Computed values

* pyrochlore Nd2Ir2O7, under biaxial strain of +4.5% in the (001) plane, other dimensions fixed: PBE (remark: doubtful: the average over energy may be far from the value at the Fermi level itself, and can even change the other way) near-Fermi-level density of states (DOS, window half-width ≈ 0.4 eV) 0.955 states/eV per atom, electron spin polarization in an energy window around EF 49.20 %
* TaSi5C4Ge2 (space group #156): GFN1-xTB (tight binding) near-Fermi-level density of states (DOS, window half-width ≈ 0.4 eV) 0.357 states/eV per atom
* ReWMo2O12 (space group I4mm): PBE near-Fermi-level density of states (DOS, window half-width ≈ 0.4 eV) 0.140 states/eV per atom
* Mn3SnN (space group #166), P = 8 GPa: PBE near-Fermi-level density of states (DOS, window half-width ≈ 0.4 eV) 0.839 states/eV per atom, largest local magnetic moment (spin contribution) 1.633 μ_B [measured: Mn3SnN (Pm-3m) at ambient pressure: ordered moment = 2.5 μB (powder, for Mn, 250 K, neutron diffraction)]
* PtAs (space group P63/mmc): PBE near-Fermi-level density of states (DOS, window half-width ≈ 0.4 eV) 0.495 states/eV per atom
* MnFe2Co4Ni5 (space group #47), P = 12 GPa: PBEsol near-Fermi-level density of states (DOS, window half-width ≈ 0.4 eV) 1.049 states/eV per atom, electron spin polarization in an energy window around EF -3.81 %, largest local magnetic moment (spin contribution) 2.618 μ_B
* TiVO4 (space group #7): PBE near-Fermi-level density of states (DOS, window half-width ≈ 0.4 eV) 0.346 states/eV per atom, electron spin polarization in an energy window around EF 90.04 %, largest local magnetic moment (spin contribution) 0.965 μ_B
* Ti5Ge3 (space group #193), uniaxial strain ∥ [1-100]: -3%, transverse dimensions constant: PBE near-Fermi-level density of states (DOS, window half-width ≈ 0.4 eV) 0.713 states/eV per atom
* La2YTi3O9 (space group P-3m1), at 8 GPa: PBE near-Fermi-level density of states (DOS, window half-width ≈ 0.4 eV) 0.397 states/eV per atom
* Nb3S4 (space group #176): WC (remark: doubtful) near-Fermi-level density of states (DOS, window half-width ≈ 0.4 eV) 0.386 states/eV per atom
* ZnMnTe2 (space group Pmmm), on the lattice of CdMnTe2: LAK near-Fermi-level density of states (DOS, window half-width ≈ 0.4 eV) 0.208 states/eV per atom, largest local magnetic moment (spin contribution) 4.311 μ_B
* TaNb2WCo8 (space group #160), ferromagnetic configuration: PBE near-Fermi-level density of states (DOS, window half-width ≈ 0.4 eV) 1.566 states/eV per atom, electron spin polarization in an energy window around EF -7.77 %, largest local magnetic moment (spin contribution) 0.413 μ_B